When ZnCdSSe (space group P6$_{3}$mc, no. 186) (+2% biaxial strain in the (10-10) plane) is calculated with PET-OMAD-S+D3(BJ) (machine-learned potential), the volume is 23.2 Å³ per atom.

We ran HSE03 on Zr$_{3}$HfSiC$_{2}$ (space group Cmcm, no. 63) and found that its volume is 15.9 Å³ per atom.

When Mg$_{3}$TeSe$_{2}$ (space group Immm, no. 71) (+2% biaxial strain in the (010) plane, other dimensions held) is calculated with HSE06, the mean distance to the nearest neighbour is 2.764 Å, the shortest distance from Se to its first shell of neighbours is 2.737 Å and the longest distance from Se to its first shell of neighbours is 2.865 Å.

When SnV$_{2}$BaO$_{6}$ (space group P4/mmm, no. 123) is calculated with HSE06, the net moment is 0.20 μB per atom.

We ran r²SCAN on Pb$_{3}$Ag$_{7}$ (space group C2/m, no. 12) and found that its theoretical band gap is 0.00 eV.

We ran r2SCAN+D3(BJ) on C$_{6}$Br$_{3}$I$_{3}$ (space group C2/c, no. 15) and found that its mean distance from the I site to its first shell of neighbours is 2.093 Å.

When PtMg$_{2}$Sr (space group Cmcm, no. 63) is calculated with HSE06, the volume is 25.1 Å³ per atom.

When Ba2SrCu3In9 (space group Fmm2) is calculated with PBEsol, the volume is 25.1 Å³ per atom.

When beta-TeO$_{3}$ (-2.4% uniaxial strain along [0001], other dimensions held) is calculated with revTPSS, the theoretical band gap is 1.97 eV. As measured, unstrained TeO3 (VF3-type rhombohedral (phase I, beta-TeO3), R-3c) has a band gap of 3.25 eV (powder).

We ran LDA on Rb2LiMnH6 (space group P-3m1) (remark: without LO-TO splitting) and found that its top optical phonon is 1629 cm⁻¹.

We ran LDA on Co$_{8}$W$_{3}$Nb (space group P-4m2, no. 115) (remark: doubtful: it includes the strain energy of another functional's geometry) and found that its energy of formation is -0.05 eV per atom.

When Ni$_{9}$Ru$_{2}$Cr (space group P4/mmm, no. 123) is calculated with r²SCAN, the transverse speed of sound in a polycrystal is 3.232 km/s and the elastic Debye temperature is 475.7 K.

We ran PBEsol on Ag$_{6}$Si (space group P4/mmm, no. 123) and found that its bulk modulus is 111 GPa.

When FeScSb (space group P6$_{3}$mc, no. 186) (spins alternating (0001) planes) is calculated with SOGGA, the net moment is 0.00 μB per atom.

We ran SevenNet-l3i5 (machine-learned potential) on Ti6IrPd (space group Pm-3) and found that its volume is 16.0 Å³ per atom.

We ran LDA on PbNiH$_{6}$ (space group R-3m, no. 166) (+2.4% biaxial strain in the (10-10) plane, other dimensions held) and found that its theoretical smallest direct gap is 2.241 eV.

We ran r2SCAN+D3(BJ) on TaMo2Se6 (space group Cm) (-0.8% biaxial strain in the (001) plane) and found that its longest distance from Se to its first shell of neighbours is 2.576 Å and its strain normal to the (001) plane is 0.427 %.

We ran rev-vdW-DF2 on PbH$_{4}$ (space group C2/c, no. 15) and found that its volume is 15.8 Å³ per atom.

When SnCuNi$_{2}$ (space group Pmmn, no. 59) is calculated with PET-OMat-S (machine-learned potential), the volume is 13.3 Å³ per atom. Measurements on SnCuNi2 (Fm-3m) find a volume of 13.05 Å³/atom (diffraction).

When MnRuIrMgC (space group Pmmm, no. 47) is calculated with OFR2 (remark: not the ground state), the energy of formation is -0.09 eV per atom.

We ran r²SCAN on SnCa$_{2}$Ba$_{4}$GeTe$_{8}$ (space group C2/m, no. 12) and found that its mean electron mass is 0.42 electron masses.

When Hf$_{2}$O$_{3}$ (space group C2/m, no. 12) is calculated with HSE12, the density of states within about 0.2 eV of the Fermi level is 0.223 states/eV per atom.

When WGeO$_{4}$ (space group Pnna, no. 52) is calculated with CHGNet 0.3.0 (machine-learned potential), the volume is 13.8 Å³ per atom.

When CoMoW (space group Imm2, no. 44) is calculated with r2SCAN-L, the theoretical band gap is 0.00 eV.

When ZnS$_{2}$C$_{2}$Se$_{6}$F$_{6}$ (space group R-3, no. 148) (at 4 GPa) is calculated with r2SCAN+D3(BJ), the change in volume is -14.44 %.

We ran r2SCAN+D3(BJ) on hexagonal GaTe (space group P63/mmc) (at 6 GPa) and found that its volume is 26.3 Å³ per atom. In the lab, GaTe (C2/m) at ambient pressure shows a volume of 29.94 Å³/atom (diffraction).

We ran BLYP on TiFe3Cd2 (space group P4/mmm) (remark: doubtful) and found that its density of states within about 0.2 eV of the Fermi level is 0.877 states/eV per atom, its spin polarisation near the Fermi level is -51.04 % and its largest spin moment on one atom is 2.553 μB.

We ran PBEsol on Pb$_{2}$Sn$_{4}$STe$_{5}$ (space group P3m1, no. 156) and found that its volume is 30.5 Å³ per atom.

We ran AM05 on W$_{3}$V (space group Immm, no. 71) (-2.4% biaxial strain in the (010) plane, other dimensions held) and found that its density of states within about 0.2 eV of the Fermi level is 0.390 states/eV per atom and its mean Fermi velocity is 7.381 10⁵ m/s.

When Al$_{4}$N$_{2}$AsSb (space group Pmm2, no. 25) (-1% biaxial strain in the (100) plane) is calculated with r²SCAN (remark: doubtful: the k-mesh, or the interpolation on it, may be too coarse), the energy relative to the unstrained cell is 2.357 meV/atom and the mean in-plane stress, positive in tension is -2.257 GPa.

When Ba$_{5}$Sb$_{2}$OSe (space group P4/mmm, no. 123) is calculated with PBEsol, the onset of strong absorption (10 per μm) is 1.421 eV, the reflectance at 589 nm is 31.46 %, the refractive index at 589 nm is 2.956, the extinction coefficient at 589 nm is 1.265, the refractive index at 193 nm is 1.050 and the extinction coefficient at 193 nm is 1.633.

When ZnPbTe$_{2}$ (space group P4/mmm, no. 123) is calculated with PBEsol+D3(BJ), the density of states within about 0.2 eV of the Fermi level is 0.306 states/eV per atom and the mean Fermi velocity is 5.604 10⁵ m/s.